orthorhombic ScTaO4 (Cmc21), at p = 10 GPa by GGA-PBEsol -> V/N 12 Å³/atom
NbWS2Se2, sheet by GGA-PBE -> lattice parameter a 3.345 Å, b-axis lattice constant 5.787 Å, mean nearest-neighbor separation 2.471 Å, vertical distance between the top and bottom atoms 3.312 Å
1T-TiSe2, +1.5% isotropic strain within the (0001) plane by DFT-LDA -> V/N 21 Å³/atom [expt.: unstrained TiSe2 (P-3m1): volume 21.80 Å³/atom (diffraction)]
trigonal GeTiO4 (P-3m1), ordering with P-3m1 symmetry, 62% of pairs unlike by SevenNet-0 (machine-learned potential) -> total-energy difference E − E(ordered P-6m2) 15.06 meV/atom
monoclinic InGaAlN3 (Cc) by GGA-PBE -> effective mass of electrons 0.18 m₀
hexagonal BN, under uniaxial strain of +1.5% in the [1-100] direction by r2SCAN+rVV10 -> V/N 9 Å³/atom [expt.: unstrained BN (P63/mmc): volume 9.04 Å³/atom (diffraction)]
halite (NaCl) by GGA-PBEsol -> lattice parameter a 5.604 Å, density ρ 2.206 g/cc, mean nearest-neighbor separation 2.802 Å [expt.: a = 5.64 Å (cubic), density 2150 kg/m³ (halite, mineral cement in sandstone)]
orthorhombic Sc2InN3 (Immm), +2.4% isotropic strain within the (001) plane by GGA-PBEsol -> lattice parameter a 3.297 Å, b-axis lattice constant 4.648 Å, unit-cell edge length c 9.460 Å, density ρ 5.652 g/cc, mean nearest-neighbor separation 2.248 Å, distance from nitrogen to the closest atom in its first coordination shell 2.219 Å
YMn3Ta3Ge6 (P6mm) by r²SCAN (remark: doubtful) -> V/N 17 Å³/atom
orthorhombic WRuIrCo (Pmmm) by optB88-vdW (remark: without LO-TO splitting) -> highest-frequency Γ mode without LO–TO splitting 225 cm⁻¹
Ag2NiV3O10 (Pm) by r²SCAN -> largest single-site spin moment (m_max) 1.670 μ_B
BaSrTi2O6 (Fm-3m) by GGA-PBE (remark: doubtful) -> hole eff. mass (directional harmonic avg.) 1.163 m₀
ZrO2 (Pca21), +0.8% uniaxial strain along [001] by r2SCAN+rVV10 -> hole eff. mass (directional harmonic avg.) 1.952 m₀, energy difference ΔE with respect to the unstrained lattice 0.657 meV/atom, tension-positive uniaxial stress 2.607 GPa
monoclinic ordered Ga1.5Al0.5O3 (Cm), at p = 10 GPa by HSE06@PBE -> computed VBM–CBM gap 4.6 eV [expt.: Ga1.5Al0.5O3 (alloy, monoclinic beta, C2/m): band gap 5.15 eV (film, XPS energy loss onset)]
ZrPtS2Se2, two-dimensional crystal, ε_biax = +0.75% in plane by GGA-PBEsol -> minimum optical phonon frequency ω_min at the Γ point (imaginary modes negative) 75.07 cm⁻¹
PdCuIn (P3m1) by r²SCAN -> electronic DOS in a window of about ±0.2 eV centered on the Fermi energy 0.329 states/eV per atom
KMgBi (P4/nmm) by r²SCAN (remark: without LO-TO splitting) -> highest-frequency Γ mode without LO–TO splitting 253 cm⁻¹
trigonal ordered WS1.25Se0.75 (P3m1), -2% isotropic strain within the (0001) plane by PBE+D3(BJ) -> computed VBM–CBM gap 0.7 eV
monoclinic Sb4O3S3 (C2) by PBE+D3(BJ) -> hole eff. mass (directional harmonic avg.) 0.928 m₀, modulus of rigidity (Hill average) 9.35 GPa, VRH Young's modulus 23.80 GPa, Poisson's ratio (Voigt–Reuss–Hill average) 0.273
orthorhombic TaW3S8 (Imm2) by rev-vdW-DF2 -> E_f -1.0 eV atom⁻¹
tetragonal Pb2CuZnO4 (P4/mmm) by r²SCAN -> V/N 16 Å³/atom
trigonal Ta3NbS7Se (P3m1) by PBE+D3(BJ) -> V/N 19 Å³/atom
orthorhombic ZrVSiGe (Pmm2), at p = 10 GPa by PET-MAD-S 1.6 (machine-learned potential) -> V/N 15 Å³/atom
B2 NiMn (Pm-3m), -1.5% uniaxial strain along [111] by GGA-PBEsol -> electronic DOS in a window of about ±0.2 eV centered on the Fermi energy 0.786 states/eV per atom, average band velocity magnitude at E_F 3.412 10⁵ m/s, spin polarization near E_F -61.69 %, largest single-site spin moment (m_max) 3.318 μ_B, energy difference ΔE with respect to the unstrained lattice 2.702 meV/atom, tension-positive uniaxial stress -4.713 GPa
orthorhombic Rb2TaNbO6 (Pmm2), at p = 20 GPa by HSE06@PBE -> computed direct gap E_g,dir 3.762 eV
TlAg2PS4 (I-42m) by GGA-PBEsol -> V/N 22 Å³/atom
orthorhombic KLaTi2O6 (Amm2) by GW (G₀W₀@PBE) -> computed direct gap E_g,dir 3.898 eV
monoclinic ordered Sn0.5Ge0.5Se (Pm) by GGA-PBEsol (remark: without LO-TO splitting) -> highest-frequency Γ mode without LO–TO splitting 137 cm⁻¹
Fe3CoNi8 (P2/m), +3% biaxial strain in the (010) plane, other dimensions held by r²SCAN -> magnetic moment per atom 1.4 μ_B/atom
Bi5SbSeTe8, two-dimensional crystal, uniaxial Δa/a_0 = +1.5% at fixed transverse dimensions, with a the shortest lattice vector by PBE0@PBE -> computed VBM–CBM gap 1.7 eV
rhombohedral Ta2VN3 (R32) by DFT-LDA -> minimum optical phonon frequency ω_min at the Γ point (imaginary modes negative) 234.1 cm⁻¹
monoclinic ordered W0.5Mo0.5Si2 (C2/m), -1.5% isotropic strain within the (001) plane by GGA-PBEsol -> electronic DOS in a window of about ±0.2 eV centered on the Fermi energy 0.086 states/eV per atom, energy difference ΔE with respect to the unstrained lattice 10.49 meV/atom, ⟨σ_∥⟩ (tension positive) -8.487 GPa